Computed values

Crystal & Symmetry & Method & Remark & Result & expt. \\
\hline
Ni$_6$YGe$_4$ & P-6m2, no. 187 & DFT (r2SCAN) & metallic, and in good metals electrons carry most of the heat & κ$_e$ (Wiedemann–Franz, 300 K) 20 W m-1 K-1; bulk-to-shear modulus ratio 2.72; compressional wave velocity 5.46 km s⁻¹; transverse speed of sound 2.71 km s⁻¹; Debye velocity 3.04 km s⁻¹; Debye temperature θ$_D$ 381 K; lower limit of lattice thermal conductivity 1.1 W m-1 K-1 & - \\
RbPuH2Cl8 & P-1 & r2SCAN+rVV10 & - & hole DOS mass m$_{dh}$ 3.8 m_0; valence band effective density of states N$_v$ at 300 K 1.9e+20 cm^-3; separation of the two highest valence bands in the VBM spin channel 0.06 eV; separation of the valence-band edges of the two spin channels 0.21 eV & - \\
HgSr$_2$O$_2$Br$_2$ & C2/m, no. 12 & DFT (r2SCAN) & - & bulk modulus 44 GPa & - \\
Mo3Rh5 & Cmmm & DFT (r2SCAN) & - & 4d-projected local density of states at the Fermi level per eV per molybdenum atom 0.86; 4d-projected local density of states at the Fermi level per eV per rhodium atom 0.62 & - \\
N$_2$H$_8$BeF$_4$ & Pnma, no. 62 & r2SCAN+rVV10 shifted to the HSE06 gap & - & real part of the refractive index for E ∥ a at 589 nm 1.42; n (E ∥ b, λ = 589 nm) 1.40; refractive index n in the crystallographic c direction at λ = 589 nm 1.41 & refractive index 1.403 (powder, at 589 nm, greatest principal value, grain immersion in white light), refractive index 1.404 (greatest principal value) \\
ordered Ba$_{0.5}$Ca$_{0.5}$Zn$_2$ & Immm, no. 71 & DFT (r2SCAN) & - & 5d-projected local density of states at the Fermi level per eV per barium atom 1.12; 3d-projected local density of states at the Fermi level per eV per calcium atom 0.66; 3d-projected local density of states at the Fermi level per eV per zinc atom 0.006 & - \\
Li$_4$Co$_3$VP$_4$O$_{16}$ & Pm, no. 6 & r2SCAN+U & - & average Li Bader charge 0.91 e; average Co Bader charge 1.47 e; average V Bader charge 1.58 e; average P Bader charge 3.86 e; average O Bader charge -1.57 e & - \\
InSc$_3$P & Pm-3m, no. 221 & DFT (r2SCAN) & - & L* value 81; CIE a* -5; CIELAB b* 15; C* value in CIELAB color space 16 & - \\
Bi$_4$CuLa$_2$ & P-4m2, no. 115 & r2SCAN+rVV10 & - & bulk modulus 61 GPa & - \\
FeNiRhCu & F-43m & DFT (r2SCAN) & - & heat of formation -0.1 eV atom⁻¹ & - \\
Dy$_3$Si$_3$O$_{10}$F & P2$_1$/c, no. 14 & DFT (r2SCAN) & - & Dy 5d electron count per atom (filled states) 1.1; dysprosium 5d band centre (filled states only, valence band top at zero) -2.95 eV; Si 3p electron count per atom (filled states) 0.9; silicon 3p band centre (filled states only, valence band top at zero) -3.97 eV; O 2p electron count per atom (filled states) 5.1; oxygen 2p band centre (filled states only, valence band top at zero) -2.28 eV & - \\
Nb$_2$Mg$_2$O$_7$ & C2/m, no. 12 & DFT (r2SCAN) & - & bulk-to-shear modulus ratio 3.97; compressional wave velocity 6.17 km s⁻¹; transverse speed of sound 2.68 km s⁻¹; Debye velocity 3.02 km s⁻¹; Debye temperature θ$_D$ 378 K; lower limit of lattice thermal conductivity 1.1 W m-1 K-1 & - \\
Sn$_3$Au$_2$Sc$_3$ & P-62m, no. 189 & DFT (r2SCAN) & - & spectral width of the hyperbolic regime 0.00 eV; average interband contribution to Im(ε) in the 800–2500 nm range 39 & - \\
Pd$_8$Sb$_2$As & C2/m, no. 12 & DFT (r2SCAN) & - & average Pd Bader charge -0.17 e; average Sb Bader charge 0.61 e; average As Bader charge 0.16 e & - \\
Nd$_2$CaS$_2$F$_4$ & I4/mmm, no. 139 & r2SCAN shifted to the HSE06 gap & - & n$_∞$ 2.10; optical dielectric constant 4.43; 589 nm refractive index 2.18; zero-frequency electronic birefringence Δn(0) 0.146; Δn(589 nm) 0.186; E$_{onset}$ (direct absorption, α = 1/μm) 3.12 eV & - \\
KCdPuBr6 & P-31c & r2SCAN+rVV10 & - & density of states effective mass for electrons 13 m_0; effective density of states at the conduction band edge at 300 K 1.2e+21 cm^-3; energy of the next same-spin conduction band above the lowest conduction band 0.00 eV; separation between E$_c$↑ and E$_c$↓ 1.37 eV; hole DOS mass m$_{dh}$ 23 m_0; valence band effective density of states N$_v$ at 300 K 2.7e+21 cm^-3 & - \\